DFT results

PtS₂ [P3̄m1] | r2SCAN+rVV10 (remark: doubtful: it relaxed to a cell whose proportions differ from the given one's by over 8%; without LO-TO splitting) | highest phonon wavenumber at q = 0 (without LO–TO splitting): 344 1/cm [observed: PtS2 (P-3m1): highest zone-centre phonon = 343 cm⁻¹ (film, Raman)]
Sc₂InGaAl₂N₆ [C2], at 16 GPa | GGA-PBEsol | lattice constant a: 5.232 Å | unit-cell edge length b: 8.971 Å | c-axis lattice parameter: 5.228 Å | ρ: 5.940 g/cm^3 | mean nearest-neighbour distance: 2.051 Å | shortest Ga–neighbor distance in the first coordination shell: 2.051 Å